First-principles data

Compound; Symmetry; Case; Theory; Computed bandgap energy [eV]; measured
tetragonal HfCr2N3; I4/mmm; -; WC; 0.00; -
monoclinic MgCd4Zn3O8; Pm; +2.4% axial strain along [001] at fixed cross-section; HSE06@PBE; 1.74; -
Sn2PtS4Se2; -; sheet; DFT (r2SCAN); 1.73; -
CoPtCu; P3m1; +0.8% biaxial strain in the (0001) plane; LAK; 0.00; -
orthorhombic BaCaHf2O6; Amm2; -; revPBE; 3.75; -
MgZnSn4O10; Amm2; -; HSE03; 2.62; -
hexagonal MoSeTe; P-6m2; (0001)-plane biaxial strain: -1.2%; HSE03; 0.82; -
tetragonal PbTiO3; P4mm; +2% biaxial strain in the (001) plane; SCAN; 2.09; -
rhombohedral silver bismuth diselenide; R-3m; uniaxial [11-20] strain of +2.4%; WC; 0.00; unstrained AgBiSe2 (P-3m1): band gap = 0.6 eV (at an unstated temperature)
NiSbS2Te2; P-6m2; -; DFT-PBE; 0.00; -
orthorhombic Cu3NbSe2S2; Cmm2; (001)-plane biaxial strain: +0.5%; DFT (r2SCAN); 1.61; -
gallium(III) antimonide; -; in the unit cell of InSb; optB88-vdW; 0.00; unstrained GaSb (zincblende, F-43m): band gap = 0.7 eV (300 K)
berthierite (FeSb2S4); Pnma; (001)-plane biaxial strain: -1.2%; PBE0; 2.25; -
tetragonal KBiHf2O6; P4/mmm; -; HSE06@PBE; 3.66; -
willemite-II trisilicon tetranitride; -; -; HSEsol; 5.40; Si3N4 (amorphous): band gap = 5.0 eV (approximate value)
half-Heusler TiPtGe; F-43m; -; rSCAN; 1.06; -
tetragonal TaWRu3Co3; P4mm; (001)-plane biaxial strain: +1.5%; DFT (r2SCAN); 0.00; -
hexagonal InGaS2; P-6m2; -; GW (G₀W₀@PBE); 1.93; -
orthorhombic TiWO5; Pmn21; (001)-plane biaxial strain: -2.4%; DFT-PBE; 0.56; -
trigonal CdZn2S3; P3m1; (0001)-plane biaxial strain: +1.2%; GW (G₀W₀@PBEsol); 2.18; -
RbCdSb; P4/nmm; +2.4% biaxial strain in the (001) plane, other dimensions held; PBE0; 0.00; -
monoclinic cadmium metasilicate; C2/m; in the unit cell of HgSiO3; HSE06@PBE; 3.53; unstrained CdSiO3 (P21/c): band gap = 5.1 eV (powder, 10 K, synchrotron UV-VUV luminescence excitation edge)
Y6ScInN8; R-3m; -; hybrid DFT (HSE06); 1.35; -
orthorhombic ZrTaNb2N4; Pmm2; (001)-plane biaxial strain: -3%; DFT (r2SCAN); 0.00; -
Ga3Al4PAs6; Cm; -1% biaxial strain in the (100) plane; AM05; 1.34; -
chalcopyrite zinc silicon diarsenide; -; (100)-plane biaxial strain: -1%; PBEsol+U; 0.96; unstrained ZnSiAs2 (I-42d): band gap = 1.74 eV (experimental pseudodirect gap quoted from Landolt-Börnstein)
orthorhombic MgZn2O3; Cmc21; uniaxial [010] strain of -0.8%; GLLB-SC; 3.28; MgZn2O3 (alloy, P63mc): band gap = 3.99 eV (film, optical transmission)
rhombohedral Cu2AgAl2; R-3m; -; DFT-PBEsol; 0.00; -
HfTiO4; P-421m; +1% uniaxial strain along [100]; B3LYP; 4.02; HfTiO4 (orthorhombic, Pbcn): optical gap = 3.42 eV (nanostructure, nanocrystalline sputtered film, allowed indirect transition, optical transmission)
orthorhombic In4AlP5; Imm2; at 6 gigapascals; DFT-PBEsol; 1.26; Al0.2In0.8P (P63mc): band gap = 1.8 eV (nanostructure, 300 K, broad cathodoluminescence peak assigned to the shell)
antiperovskite Ca3NBi; -; -; HSEsol; 1.02; -
HgMgSeTe; R3m; -; HSE03; 0.51; -